Br1 Mg1 P1 V1 (P4/mmm), neutral vanadium-on-Mg antisite defect, 32-atom simulation cell by DFT (PBE) → total magnetic moment per cell 1.7 μ_B, highest spin moment of any atom 2.602 μ_B
ordered Al1.5Ga0.5O3 (R3), Ti_{Ga}, 1 out of 4 by DFT (PBEsol) → total magnetic moment per cell 0.999 μ_B, highest spin moment of any atom 0.859 μ_B
Mn-Co-Ni compound Mn2CoNi (P4/mmm), (1 1 0)-oriented surface, 8.1 Å thick film by DFT (PBEsol) → mean nearest-neighbour (NN) spacing 2.388 angstrom, film thickness measured between the outermost atomic centers 6.110 angstrom, shortest interatomic contact 2.311 angstrom
scandium indium nitride Sc2InN3, (001) film, thickness ≈ 10 Å, indexed as {110} in the underlying cubic cell, Al substituted for the outermost Sc by DFT (PBEsol) → ionization potential (IP) 4.89 eV
C1 O1 Sc2(11-20) slab (P-6m2), 5.7 Å thick film by DFT (PBE) (remark: doubtful: it includes the strain energy of another functional's geometry) → γ_surf 1.21 J/m^2
4H-SiC(10-10) slab, hydrogen-terminated film, 10.7 Å thick by HSE06@PBE → ionization potential (IP) 5.59 eV
ordered Ta0.6Nb0.4C (C2/m) by PET-OMat-S (machine-learned potential) → bulk modulus B0 302 GPa
Ru-Ni compound RuNi3 (Pmmn), (0 0 1)-oriented surface, 8.6 Å thick film by DFT (PBE) → E_vac − EF 4.90 eV
B3 H3 K1 (Fm-3m) by DFT (PBEsol) → lattice constant a 8.703 angstrom; vs experiment: a = 8.839 Å (diffraction)
ordered InSe0.75S0.25 (Cm) by DFT-LDA (remark: doubtful: the gap is so narrow that the bands may be inverted) → effective mass of electrons 0.05 m0
ordered Ga0.4Al0.6P0.4As0.6 (Cm) by DFT-LDA (remark: doubtful: it includes the strain energy of another functional's geometry) → enthalpy of formation -0.45 eV per atom
lithium vanadium aluminum oxide Li2VAlO4 (Pmmn), (1 0 0)-oriented surface, 4.0 Å thick film by DFT (PBEsol) → γ_surf 0.67 J/m^2
Mg2 O1 S1 (P4/mmm) by DFT (PBE) → average volume per atom 14.4 Å^3/atom
Nb-Rh compound NbRh (P4/mmm) by DFT (r2SCAN) → lattice constant a 2.853 angstrom, lattice parameter c 3.842 angstrom; vs experiment: a = 2.842, c = 3.809 Å (diffraction)
MnAuSb (F-43m), Ti substituting for Mn, 1 in 8 by DFT (PBEsol) (remark: not the ground state; doubtful) → mean density of states in a window of roughly ±0.4 eV centred on EF 0.573 states/eV per atom, spin polarisation in the vicinity of the Fermi level -26.01 %
Br1 Cl1 Ti1 (P4/nmm) by DFT-LDA → highest spin moment of any atom 2.124 μ_B
magnesium zinc telluride MgZn2Te3 (P-4m2), V_{Te}⁰ (site 1 of 4), 24-atom simulation cell by DFT (PBEsol) → average outward displacement of the defect's nearest neighbors -0.279 angstrom, largest displacement of a host atom 1.034 angstrom
As4 In6 P1 Sb1 (Cm) by r²SCAN+D3(BJ) (remark: doubtful: it includes the strain energy of another functional's geometry) → ΔH_mix relative to In3As2Sb (Imm2) and In3As2P (Imm2) 6.850 meV per atom
HfMoP2 (Imm2) by DFT (PBEsol) → enthalpy of formation -1.01 eV per atom
ordered YGa0.5Al0.5N2(0 1 0) slab (Cm), 7.0 Å thick film by DFT (PBEsol) → conduction band minimum below the vacuum level 2.10 eV
GaP (R-3m), (11-20) surface, 3.9 Å film by DFT (PBE) → mean nearest-neighbour (NN) spacing 2.264 angstrom, film thickness measured between the outermost atomic centers 2.564 angstrom, shortest interatomic contact 2.212 angstrom
Al2 O5 Si1 (Pnnm) by SCAN (remark: doubtful: it includes the strain energy of another functional's geometry) → enthalpy of formation -3.30 eV per atom; vs experiment: formation enthalpy = -2590 kJ/mol (andalusite, 298 K)
ordered Zr0.5Ti0.5SSe (P-3m1), V_{S}⁰, 24-atom simulation cell, with respect to the elemental phases by MACE-MPA-0 (machine-learned potential) (remark: doubtful: it includes the strain energy of another functional's geometry) → energy of formation 2.75 eV
Ba2TaSnO6 (P4/mmm), In substituting for Sn, 1 in 4 by DFT (PBE) → mean density of states in a window of roughly ±0.4 eV centred on EF 0.059 states/eV per atom
Co-Al compound CoAl (R-3m) by DFT (PBEsol) → mean density of states in a window of roughly ±0.2 eV centred on EF 0.921 states/eV per atom, average band velocity magnitude at EF 3.368 10⁵ m/s, spin polarisation in the vicinity of the Fermi level -28.74 %, highest spin moment of any atom 0.657 μ_B
copper indium telluride CuInTe2 (P-4m2), sheet, 1-layer by hybrid DFT (HSE06) → calculated minimum direct energy gap 1.772 eV; vs experiment: bulk CuInTe2 (chalcopyrite, I-42d): band gap = 0.95 eV (298 K)
yttrium aluminum arsenide Y2Al3As2, (001) film, thickness t ≈ 14 Å (ordered-cell indices), P substitution at the outermost As sites by DFT (PBEsol) → mean density of states in a window of roughly ±0.2 eV centred on EF 0.337 states/eV per atom
cesium titanium bromide CsTiBr3 (P63/mmc) by optB88-vdW → highest spin moment of any atom 1.205 μ_B
ordered Hf0.5Zr0.5SO (Cmmm) by DFT (PBE) → calculated E_gap 0.00 eV
Mo2 S3 Se3 W1 (Cm) by PBE+D3(BJ) → lattice constant a 12.57 angstrom, unit-cell edge length b 3.218 angstrom, lattice parameter c 9.713 angstrom, cell angle beta (conventional cell) 121.6 degrees
hafnium molybdenum arsenide HfMoAs2 (Imm2), V_{As}⁰ (next to 4 Hf and 2 Mo), 36-atom simulation cell by DFT (PBEsol) → average outward displacement of the defect's nearest neighbors -0.033 angstrom, largest displacement of a host atom 0.074 angstrom
Fe-Co compound Fe3Co2, (0001) film, thickness ≈ 8 Å, indexed as {111} in the underlying cubic cell, Pt substituted for the outermost Co by DFT (PBEsol) → total magnetic moment per atom 2.10 μB per atom